Simulation summary

[DFT (r2SCAN)] Sr6SnGe2 (Immm): orbital-resolved DOS at EF for Sr 4d (eV⁻¹ per Sr atom) = 0.14, orbital-resolved DOS at EF for Sn 5s (eV⁻¹ per Sn atom) = 0.022, orbital-resolved DOS at EF for Sn 5p (eV⁻¹ per Sn atom) = 0.12, orbital-resolved DOS at EF for Ge 4s (eV⁻¹ per Ge atom) = 0.014, orbital-resolved DOS at EF for Ge 4p (eV⁻¹ per Ge atom) = 0.21
[DFT (r2SCAN)] La3Pt2ZnIn3 (P-62m): n(Zn 3d) per atom summed over filled states = 9.9, Zn 3d-band center vs. EF (occupied states) = -7.57 eV, n(In 5s) per atom summed over filled states = 1.2, In 5s-band center vs. EF (occupied states) = -5.51 eV, n(In 5p) per atom summed over filled states = 2.2, In 5p-band center vs. EF (occupied states) = -2.33 eV
[DFT (r2SCAN)] Ag7ZnGa2Sn2 (Cmmm): orbital-resolved DOS at EF for Ag 4d (eV⁻¹ per Ag atom) = 0.051, orbital-resolved DOS at EF for Zn 3d (eV⁻¹ per Zn atom) = 0.006, orbital-resolved DOS at EF for Ga 4s (eV⁻¹ per Ga atom) = 0.13, orbital-resolved DOS at EF for Ga 4p (eV⁻¹ per Ga atom) = 0.38, orbital-resolved DOS at EF for Sn 5s (eV⁻¹ per Sn atom) = 0.085, orbital-resolved DOS at EF for Sn 5p (eV⁻¹ per Sn atom) = 0.47
[r²SCAN+rVV10] ordered RbYTe₁.₅Se₀.₅ (P3m1, #156): Y–Se nearest-neighbor distance = 2.93 Å, Y–Te nearest-neighbor distance = 3.08 Å, Rb–Se nearest-neighbor distance = 3.46 Å, Rb–Te nearest-neighbor distance = 3.59 Å
[r²SCAN+U] Na₂TlFeO₄ (P2/m, #10): magnetic moment per atom = 0.00 μB per atom
[DFT (r2SCAN)] SrCaPt2Sn4 (Amm2): average Bader volume of Sr = 18.9 Å3, average Bader volume of Ca = 15.0 Å3, average Bader volume of Pt = 26.9 Å3, average Bader volume of Sn = 26.3 Å3
[r²SCAN+U] Cu₂NiF₉ (C2, #5): n(Cu 3d) per atom summed over filled states = 8.6, normalized first moment of the occupied Cu 3d projected density of states about the VBM = -3.04 eV, n(Ni 3d) per atom summed over filled states = 7.6, normalized first moment of the occupied Ni 3d projected density of states about the VBM = -4.22 eV, n(F 2p) per atom summed over filled states = 5.6, normalized first moment of the occupied F 2p projected density of states about the VBM = -1.78 eV
[r²SCAN+U] NiCo₂AsO₆ (R3, #146): stiffness matrix element C15 = 4.0 GPa
[DFT (r2SCAN)] MgHgP2O7 (P-1): ΔE_hull = 0.0 meV/atom, cohesive energy (E_coh) = 4.86 eV per atom, ρ_calc = 5.22 g/cm^3, DFT+SOC formation energy = -2.234 eV per atom
[hybrid DFT (HSE06)] ordered KBr₀.₇₅Cl₀.₂₅ (Pm3̄m, #221): calculated energy gap = 5.85 eV
[r²SCAN+rVV10] BaAgAuSiTe₄ (C2, #5): average Bader volume of Ag = 23.7 Å3, average Bader volume of Ba = 29.2 Å3, average Bader volume of Au = 27.8 Å3, average Bader volume of Si = 15.8 Å3, average Bader volume of Te = 39.7 Å3
[DFT (r2SCAN)] La₂PdGe₃ (Pmm2, #25): optical absorption per unit volume of a small spherical particle in water between 400 and 700 nm = 14 μm²/μm³, optical absorption per unit volume of a small spherical particle in water between 700 and 1350 nm = 5.4 μm²/μm³
[hybrid DFT (HSE06)] BiPO₄ (Pmn2₁, #31): calculated minimum direct band gap = 4.84 eV, bandgap calculated with spin–orbit coupling (SOC) = 3.67 eV, calculated spin-orbit-corrected direct band-gap energy = 3.82 eV [measured: BiPO4 (P21/c): band gap = 4.49 eV (powder, diffuse reflectance)]
[DFT (r2SCAN)] Sc₂Rh₆P (Fm3̄m, #225): heat of formation = -0.86 eV per atom
[r²SCAN+rVV10] Ba2AuZnN (P21/m): stiffness matrix element C44 = 11.9 GPa, stiffness matrix element C55 = 17.8 GPa, stiffness matrix element C66 = 9.3 GPa, stiffness matrix element C15 = 0.2 GPa, stiffness matrix element C25 = 1.1 GPa, stiffness matrix element C35 = 11.2 GPa
[DFT (r2SCAN)] Mg5Zn3 (Cmmm): g(EF) = 0.32 per eV per atom